How well do first-principles methods describe C9H7NS2 (P21/c)?

Volume. Calculations give 10.96 Å³/atom with rVV10, 11.06 Å³/atom with r2SCAN+D4, 10.56 Å³/atom with PET-OMAD-S+D3(BJ) (machine-learned potential), 11.06 Å³/atom with HSE06+D3(BJ), 10.88 Å³/atom with r2SCAN+rVV10 and 10.98 Å³/atom with r2SCAN+D3(BJ). Experiment gives 11.28 Å³/atom (295 K, diffraction).